crystal	theory	computed band gap [eV]	experiment
β-beryllium oxide	HISS	10.3	BeO (wurtzite, P63mc): band gap = 10.6 eV